| Crystal | Symmetry | Theory | Theoretical VBM–CBM gap [eV] | measured |
|---|---|---|---|---|
| RbCd2SnP3 | P42/mmc | DFT-HSE06 | 0.00 | - |
| cadmium telluride (CdTe) | Pm-3n, no. 223 | DFT-HSE06 | 1.54 | CdTe (F-43m): band gap = 1.45 eV (298 K) |
| PbPtF6 | R-3m | DFT-r2SCAN | 2.43 | - |
| Ba2HfGeO6 | Fm-3m, no. 225 | an optimally tuned hybrid with spin-orbit coupling | 6.53 | - |
| sodium orthovanadate (Na3VO4) | Pmn21, no. 31 | DD-r2SCANH | 8.20 | - |
| K2Cd(N3)4 | C2/m, no. 12 | DD-r2SCANH with spin-orbit coupling | 6.13 | - |
| NaHgAs | P63mc, no. 186 | DFT-r2SCAN | 0.00 | - |
| silver metavanadate (AgVO3) | C2/c, no. 15 | DFT-PBE | 1.91 | - |
| Cs3RhPb4 | P4/mmm, no. 123 | DFT-r2SCAN | 0.00 | - |
| arsenic(III) oxide (As2O3) | Fdd2, no. 43 | DFT-HSE06 | 4.76 | As2O3 (phase not stated): band gap = 4.0 eV (approximate value) |
| cubic cesium cadmium bromide | - | DD-r2SCANH with spin-orbit coupling | 3.04 | CsCdBr3 (P63/mmc): optical gap = 4.1 eV (experimental value quoted from earlier work) |
| Tl3BrF2 | Cmcm, no. 63 | DD-r2SCANH with spin-orbit coupling | 4.79 | - |
| YBi2 | C2/m, no. 12 | r2SCAN+rVV10 | 0.00 | - |
| ZrOSe | P213, no. 198 | DFT-HSE06 | 2.95 | - |
| RbCrBr3 | P21/c, no. 14 | r2SCAN+rVV10 | 1.29 | - |
| Lu2ZnHfO6 | Pna21 | r2SCANh | 5.08 | - |